Formula; Space group; System; Theory; Remark; Result; measured
ZnAgPO₄; I4̄; -; HSE06; -; mean atomic volume 14.5 Å³/atom; ZnAgPO4 (P21/c): volume 14.08 Å³/atom (296 K, diffraction)
SrRaSTe; R3m; -; rSCAN; -; mean atomic volume 36.8 Å³/atom; -
A15 PtCr₃; -; at p = 6 GPa; PBEsol; -; mean atomic volume 12.1 Å³/atom; PtCr3 (Pm-3n) at ambient pressure: volume 13.03 Å³/atom (diffraction)
Al₄NiCuIr₂; C222; -; PET-OMat-S (machine-learned potential); -; heat of formation -0.70 eV per atom; -
AlScGe; I4/mmm; -; LDA; -; heat of formation -0.67 eV per atom; -
WTiSiN; Pmm2; -; r2SCAN; -; "electronic density of states near the Fermi level (within about 0.2 eV) 0.314 states/eV per atom; ⟨v_F⟩ 4.535 10⁵ m/s; orientationally averaged unscreened plasma frequency 3.930 eV; (ρλ)_avg over directions 16.45 10⁻¹⁶ Ω m²"; -
AlGaIn₃As₅; Cm; -; r2SCAN; -; mean atomic volume 26.1 Å³/atom; -
Al₇N₂P₄As; R3m; -; r2SCAN; -; wavenumber of the lowest-lying optical phonon at the Brillouin zone centre (negative if imaginary) 53.68 cm⁻¹; -
AuTi₄C₂Sb; P6̄m2; -; vdW-DF2; -; electronic density of states near the Fermi level (within about 0.2 eV) 0.836 states/eV per atom; -
SnTiO₄; Cmmm; -; DD-RSH-CAM; -; calculated band gap 4.62 eV; -
TaSrNO₂; I4cm; -; mBJ; -; CBM effective mass 0.69 m₀; -
TiMo3S6Te2; P3m1; -; r2SCAN; -; electronic density of states near the Fermi level (within about 0.4 eV) 0.173 states/eV per atom; -
ZrHfSe₂Te₂; Cm; +3% equibiaxial strain in (100), other strain components zero; optB88-vdW; -; calculated band gap 0.18 eV; -
Al₂B₂As₃P; Pm; -; PET-OMat-S (machine-learned potential); -; "polycrystalline shear modulus in the Voigt-Reuss-Hill approximation 59.22 GPa; polycrystalline Young's modulus (Hill) 146.4 GPa; highest Gamma-point phonon wavenumber of the calculated cell 622.0 cm⁻¹; mixing enthalpy with respect to Pmn21 AlBP₂ and Pmn21 AlBAs₂ 30.41 meV/atom; ν (Hill average) 0.236; estimated Vickers hardness (empirical correlation) 8.943 GPa"; -
Mo₄Ru₂Nb₃; P3̄m1; -; PBEsol; -; bulk modulus B 255 GPa; -
Ir₂CoTa; I4̄m2; -; PBEsol; -; "c13 220.9 GPa; c33 516.3 GPa; c44 190.4 GPa; ν (Hill average) 0.282; aggregate compressional wave velocity V_P 5.343 km s⁻¹; transverse wave speed c_T in a polycrystalline solid 2.943 km s⁻¹"; -
RuTe2; Pa-3; at 2 GPa; LAK; -; calculated E_g^dir 0.735 eV; -
IrCu7; Fm-3m; -; PET-OMat-S (machine-learned potential); -; wavenumber of the lowest-lying optical phonon at the Brillouin zone centre (negative if imaginary) 91.89 cm⁻¹; -
PtTa; P4/mmm; -; r2SCAN+rVV10; -; mean atomic volume 16.0 Å³/atom; -
Zn₂K₂STe₂; C2/m; -; PBEsol; -; heat of formation -0.80 eV per atom; -
Zn₄Au₄InMgBa₂; C2/m; -; optB88-vdW; doubtful: it includes the strain energy of another functional's geometry; heat of formation -0.51 eV per atom; -
Sn₂Rh; I4/mcm; using the CoSn₂ cell parameters; PBEsol; -; "electronic density of states near the Fermi level (within about 0.2 eV) 0.336 states/eV per atom; orientationally averaged unscreened plasma frequency 5.458 eV; intraband plasma frequency ω_p (E ∥ ab) 5.890 eV; c-axis Drude plasma frequency 4.470 eV; (ρλ)_avg over directions 14.02 10⁻¹⁶ Ω m²; ρ_0λ within the basal plane 12.44 10⁻¹⁶ Ω m²"; -
BiScO₃; Cc; +3% equibiaxial strain in (001), other strain components zero; PET-OMAD-S (machine-learned potential); -; "strain energy E_s 13.10 meV/atom; mean biaxial stress (tension positive) 4.858 GPa"; -
AlCd₂AuS₄; I4̄2m; -; PET-OMat-S+D3(BJ) (machine-learned potential); without LO-TO splitting; highest-frequency Γ mode without LO–TO splitting 427 cm⁻¹; -
MgCs₂SiTe₄; I4̄2m; -; TPSS; -; mean atomic volume 39.1 Å³/atom; -
SnGeSb₂Se₅; R3m; -; rVV10; -; bulk modulus B 35 GPa; -
WMoSe4; R3m; on the lattice of WMoS4; HSE06; -; calculated band gap 1.12 eV; Mo0.5W0.5Se2 (monolayer, P63/mmc): optical gap 1.57 eV (monolayer, 300 K, photoluminescence)
ScInW2N6; Pm; -; PET-OMAD-S (machine-learned potential); -; "polycrystalline shear modulus in the Voigt-Reuss-Hill approximation 46.32 GPa; polycrystalline Young's modulus (Hill) 123.0 GPa; highest Gamma-point phonon wavenumber of the calculated cell 952.2 cm⁻¹; ν (Hill average) 0.327; aggregate compressional wave velocity V_P 4.992 km s⁻¹; transverse wave speed c_T in a polycrystalline solid 2.531 km s⁻¹"; -
Cu₅Os; Cmmm; -; HSE06; -; wavenumber of the lowest-lying optical phonon at the Brillouin zone centre (negative if imaginary) 116.7 cm⁻¹; -
In₃AuCo; P3m1; at p = 6 GPa; PBEsol; -; mean atomic volume 18.3 Å³/atom; -
BaSr2S3; P-3m1; -; PBEsol; -; highest Gamma-point phonon wavenumber of the calculated cell 254.9 cm⁻¹; -
TaTi2Mo5; I4/mmm; -; HSE06; -; "electronic density of states near the Fermi level (within about 0.2 eV) 0.771 states/eV per atom; polycrystalline shear modulus in the Voigt-Reuss-Hill approximation 56.19 GPa; polycrystalline Young's modulus (Hill) 155.4 GPa; c11 314.1 GPa; c12 211.7 GPa; c13 155.1 GPa"; -